tetragonal AuInAs₂ [#123] was studied in SevenNet-l3i5 (machine-learned potential) (remark: without LO-TO splitting), where its top optical phonon equals 160 cm⁻¹.
Within DFT-r2SCAN, rhombohedral YSc₂InN₄ [#160] (remark: without LO-TO splitting) is found to have a top optical phonon of 624 cm⁻¹.
tetragonal Be₂RuPt [#123] (P = 2 GPa) was studied in CHGNet 0.3.0 (machine-learned potential) (remark: without LO-TO splitting), where its top optical phonon equals 413 cm⁻¹.
Within DFT-PBEsol, ε-FeSi (remark: without LO-TO splitting) is found to have a top optical phonon of 481 cm⁻¹. When FeSi (P213) is measured, the highest zone-centre phonon is 454 cm⁻¹ (cubic B20, single crystal, 4 K, far-infrared reflectivity).
monoclinic FePtB [#8] was studied in MACE-MPA-0 (machine-learned potential) (remark: without LO-TO splitting), where its top optical phonon equals 567 cm⁻¹.
cubic HgTe [#216] (P = 2 GPa) was studied in DFT-PBE (remark: without LO-TO splitting), where its top optical phonon equals 111 cm⁻¹. In the lab, HgTe (zinc blende, F-43m) shows a highest zone-centre phonon of 116 cm⁻¹ (film, 1.5 K, resonant Raman scattering).
Within PBE+D3(BJ), trigonal W₂Mo₂S₇Se [#156] (remark: without LO-TO splitting) is found to have a top optical phonon of 465 cm⁻¹.
Within r2SCAN+rVV10, ScInN2 [R-3m] (remark: without LO-TO splitting) is found to have a top optical phonon of 603 cm⁻¹.
rhombohedral Ti₂N [#166] was studied in PET-MAD-S 1.6 (machine-learned potential) (remark: without LO-TO splitting), where its top optical phonon equals 612 cm⁻¹.
orthorhombic ZrTi₂PdSi₄ [#47] was studied in PET-OMat-S (machine-learned potential) (remark: without LO-TO splitting), where its top optical phonon equals 375 cm⁻¹.
Within DFT (LDA), rhombohedral ordered GaTe₀.₅Se₀.₅ [#160] (under biaxial strain of -2.25% in the (0001) plane) (remark: without LO-TO splitting) is found to have a top optical phonon of 308 cm⁻¹.
hexagonal TaW₂CN₂ [#187] was studied in DFT-PBEsol (remark: without LO-TO splitting), where its top optical phonon equals 702 cm⁻¹.